formula, space group, system, theory, volume per atom [Å3/atom], measured
cubic gallium nitride, -, "(001) biaxial strain, ε = +2.4%", MACE-MPA-0 (machine-learned potential), 11.9, unstrained GaN (P63mc): volume = 11.52 Å³/atom (diffraction)
hcp ruthenium, P6₃/mmc, -, LDA, 13.0, volume = 13.55 Å³/atom (diffraction)
beta-quartz silica, -, "(101̄0) biaxial strain, ε = -2%", MACE-MPA-0 (machine-learned potential), 13.7, unstrained SiO2 (P6222): volume = 13.23 Å³/atom (diffraction)
scandium aluminate, R32, "(101̄0) biaxial strain, ε = -0.75%", rigid-ion Morse (force field), 10.0, "unstrained ScAlO3 (Pnma): volume = 9.30 Å³/atom (283 K, diffraction)"
O5 Sn1 W1, I4mm, -, PBEsol, 19.0, -
Fe3Co3Ni2, Pmmm, at 6 GPa, PET-OMat-S (machine-learned potential), 10.1, -
Al1 Cu1 Pt1, I4mm, -, PBEsol, 13.4, -
Sr2HfZrO6, P4/mmm, at 10 GPa, PET-OMat-S+D3(BJ) (machine-learned potential), 13.4, -
ordered Li₂Mg₀.₅Zn₀.₅Si₀.₅Ge₀.₅O₄, Pm, P = 3 GPa, r2SCAN+D3(BJ), 9.9, -
Y2InGaO6, P-6m2, -, PBE, 13.6, -
B2 AgMg, Pm-3m, -, PBEsol+D3(BJ), 16.8, volume = 18.16 Å³/atom (diffraction)
Ag4 Cd1 La2 Tl1, P4/mmm, -, r2SCAN, 23.6, -
tungsten disilicide, Fm3̄m, -, PBEsol, 16.6, WSi2 (I4/mmm): volume = 13.48 Å³/atom (diffraction)
Nb1 O5 Ta1, P2/m, -, r2SCAN, 13.8, -
GaB5N3P3, P3m1, at 4.5 GPa, rev-vdW-DF2, 9.5, -
silicon carbide, Imm2, -, SevenNet-0 (machine-learned potential), 10.5, SiC (R3m): volume = 10.35 Å³/atom (diffraction)